crystal; space group; system; theory; remark; E_form [eV atom⁻¹]; experiment
Ti2MoP2; No. 127; -; DFT (PBEsol); -; -1.1; -
Pb5S2SeTe2; C2/m; -; DFT (PBEsol); -; -0.5; -
MgHfZrAg; No. 99; -; HSE06 hybrid DFT; doubtful: it includes the strain energy of another functional's geometry; -0.1; -
Zn6SnO8; No. 225; -; HSE06 hybrid DFT; -; -1.4; -
Pt3Al; No. 221; -; HSE06 hybrid DFT; doubtful: it includes the strain energy of another functional's geometry; -0.8; Pt3Al (P4/mbm): formation enthalpy -280 kJ/mol (quoted from the de Boer 1988 and Pretorius 1991 compilations)
CsRbPdSe2; No. 44; -; PET-OMat-S+D3(BJ) (machine-learned potential); -; -0.9; -
MgZn2CdO4; No. 47; -; SevenNet-0 (machine-learned potential); -; -1.6; -
IrNiCu4; No. 123; -; BEEF-vdW; doubtful: it includes the strain energy of another functional's geometry; 0.1; -
Hg3STe2; No. 44; -; PET-OMat-S (machine-learned potential); -; -0.1; -
HfTaSe2Te2; No. 12; freestanding sheet, 1-layer-thick film; HSE06+D3(BJ); doubtful: it includes the strain energy of another functional's geometry; -0.7; -
VPt3S2Se6; No. 6; freestanding sheet, 1-layer-thick film; HSE06+D3(BJ); doubtful: it includes the strain energy of another functional's geometry; -0.3; -
Ba2Sr4Bi3O2; No. 139; -; r2SCAN meta-GGA; -; -1.8; -
Pt2Pd4In; C2/m; -; r2SCAN meta-GGA; -; -0.3; -
RuSe2; C2/m; -; r2SCAN+rVV10; doubtful: it includes the strain energy of another functional's geometry; -0.4; RuSe2 (pyrite type, Pa-3): formation enthalpy -161.5 kJ/mol (298 K)
Ga2AlInSe6; No. 8; -; TM; doubtful: it includes the strain energy of another functional's geometry; -0.6; -
TiV2Se6; No. 12; -; r2SCAN+D3(BJ); doubtful: it includes the strain energy of another functional's geometry; -1.0; -
Ta6C5N; No. 38; -; DFT (PBEsol); -; -0.4; -
NbW3Co3NiGe4; No. 6; -; DFT-LDA; doubtful: it includes the strain energy of another functional's geometry; -0.2; -
In4PAsSb2; P3m1; -; r2SCAN+rVV10; doubtful: it includes the strain energy of another functional's geometry; -0.2; -
Mn12SiGe3; Pm-3m; -; r2SCAN meta-GGA; doubtful: the cells may be in different spin or electronic states, so their differences needn't come from the stated change; 0.0; -
Hf2GaN; R-3m; -; BLYP; doubtful: it includes the strain energy of another functional's geometry; -1.1; -
Mn2GaGe; I4mm; -; r2SCAN meta-GGA; -; 0.0; -
Cd3SSe2; No. 9; -; SCAN+rVV10; doubtful: it includes the strain energy of another functional's geometry; -0.7; -
VCr2Pd; No. 40; -; SevenNet-l3i5 (machine-learned potential); -; 0.0; -